First-principles data

Calculations on tetragonal C1 Ge2 (P42/ncm, tetragonal) with DFT-r2SCAN yield a magnetic moment of 0.00 μB/atom.
Calculations on La2AsH3 (P-3m1) (temperature: 300, bands: hse06, carriers: holes, doping: 19) with strained cells' levels (r2SCAN, without spin-orbit coupling) yield a holes' deformation potential of 1.9 eV.
Calculations on Ta2CSe2 (R-3m) with optB86b-vdW yield a magnetic moment of 0.00 μB/atom.
With DFT-r2SCAN, we obtain for monoclinic K1 O9 Ta1 W2 (Cm, monoclinic) a density of 6.50 g/cm³, an energy above competing phases of -2 meV/atom and a cohesive energy of 6.44 eV/atom.
With anisotropic Eliashberg theory in PBEsol, we obtain for tetragonal Al1 In1 La6 (P4/mmm, tetragonal) a superconducting temperature by anisotropic Eliashberg theory of 10.8 K.
With DFT-r2SCAN, we obtain for LaRu2Al2B (P4/mmm) a calculated band gap of 0.00 eV.
With DFT-r2SCAN, we obtain for tetragonal Hf5 Te4 (I4/m, tetragonal) a width of the hyperbolic range of photon energy of 0.00 eV, a chroma C* of 8, a lightness L* of 72, a redness a* of 1, a yellowness b* of 8 and a least plasma energy over polarisations of 2.69 eV.
Calculations on hexagonal B6 Sc5 (P-6m2, hexagonal) with DFT (LDA) yield a density of 3.66 g/cm³ and a states at Fermi level of 0.51 per eV per atom.
With DFT-r2SCAN, we obtain for hexagonal Au1 In1 Y1 (P-62m, hexagonal) a formation energy of -0.87 eV/atom.
With DFT-r2SCAN, we obtain for monoclinic Al1 Ga3 Mg2 Ni2 (Cm, monoclinic) a magnetic moment of 0.00 μB/atom.
Calculations on tetragonal Br4 Se1 (I-42m, tetragonal) with r2SCAN+D4 yield a volume of 35.2 Å³/atom. When Br4 Se1 (P31c) is measured, the volume is 34.18 Å³/atom (diffraction).
With rev-vdW-DF2, we obtain for rhombohedral CsPbF3 a formation energy of -2.61 eV/atom.
With DFT-HSE06, we obtain for orthorhombic Cs1 Se3 Y1 Zn1 (Cmcm, orthorhombic) a volume of 30.8 Å³/atom. In the lab, it shows a volume of 29.82 Å³/atom (153 K, diffraction).
With r2SCAN+rVV10, we obtain for monoclinic Cl5 Cu1 Li4 (C2/c, monoclinic) a density of 2.70 g/cm³, an energy above competing phases of 38 meV/atom and a cohesive energy of 3.51 eV/atom.
With the Bethe-Salpeter equation (on r2SCAN's bands), we obtain for triclinic Cl4 S1 W1 (P-1, triclinic) a total oscillator strength of the first bright exciton of 0.26 per nm³, a height of the lowest singlet exciton above the lowest triplet of 173.1 meV, a binding energy of the lowest singlet exciton by the Bethe-Salpeter equation of 1.489 eV and a height of the first bright exciton above the lowest singlet of 797 meV.
Calculations on Ho2CrO6 (C2/c) (compare: mixture) with LDA against the same mixture yield an energy in LDA above the mixture of its competing phases of -28 meV per atom.
Calculations on LiSbS2 (Fdd2) with r2SCAN+rVV10, averaged at 300 K yield a mean hole mass of 0.15 mₑ.
Calculations on NaBaNiGa (Cmcm) (wavelength: 633, thickness: 10) with PBEsol, from the optical spectrum yield a plasma energy of the free electrons of 2.75 eV.
With r2SCAN+rVV10, we obtain for CdSb7As (P3m1) a volume of 28.5 Å³/atom.
With DFT-r2SCAN, we obtain for tetragonal Ge1 Hg1 S4 Tl2 (I-42m, tetragonal) a volume of 25.4 Å³/atom.
With DFT-r2SCAN, we obtain for monoclinic Cu1 K3 O8 W2 (C2/c, monoclinic) (spin polarisation off) a density of 4.55 g/cm³ and a cohesive energy of 5.30 eV/atom.
Calculations on CuGaGe2P4 (P-42c) with Boltzmann equation in r2SCAN yield a mean lattice thermal conductivity in r2SCAN at 300 K of 52.6 W/(m K).
Calculations on rhombohedral In1 Te1 (R-3m, rhombohedral) with DFT-HSE06 yield a volume of 39.0 Å³/atom. Experimentally, In1 Te1 (Fm-3m) has a volume of 29.22 Å³/atom (diffraction).
Calculations on rhombohedral B1 O3 Rh1 (R-3c, rhombohedral) with DFT-r2SCAN yield a Fröhlich coupling α of the electrons of 0.46, a binding of the electrons' large polaron of 45.8 meV, a mean energy of the longitudinal polar phonons of 99 meV, an electronic permittivity behind the polarons of 6.91 and a static permittivity behind the polarons of 8.5.